Formula; Symmetry; System; Functional; Theoretical width of the largest electronic gap close to EF [eV]; Theoretical energy gap between occupied and unoccupied states [eV]; measured
MgZnO2; Amm2; neutral O interstitial, under -0.5% of biaxial strain in the (10-10) plane, 32-atom cell; HSE06@PBE; 3.241; 3.241; Mg0.5Zn0.5O (alloy): band gap = 4.5 eV (film, metastable solid solution)
NbN; I41md; -; PBE0@PBE; 1.546; 1.546; NbN (phase not stated): band gap = 0 eV (a metal, no gap)
orthorhombic ordered PbZr0.5Ti0.5O3; Pmm2; N_O (next to 2 Zr), x_N = 8.33%; PBEsol+U; 1.761; 0.000; -
PtSnSe4; -; atomically thin sheet, with -2% equibiaxial strain applied in the sheet plane; DFT-HSE06; 1.422; 1.422; -
trigonal ordered PtTe0.25S0.75Se; P3; neutral Pt_Se (site 2 of 2), 36-atom simulation cell; DFT-HSE06; 0.626; 0.626; -
Mg2SSe; I-4m2; Cl substituting for S, 1 in 8; DFT-PBE; 2.456; 0.000; -
CuAlCl4; P-42c; neutral Cu interstitial, 24-atom cell; DFT (LDA); 1.319; 0.000; undoped CuAlCl4 (P-42c): optical gap = 4.3 eV (powder, diffuse reflectance edge)
monoclinic GaSc5YN7; Cm; S_N (next to 6 Sc), x_S = 14.3%; DFT-r2SCAN; 0.843; 0.000; -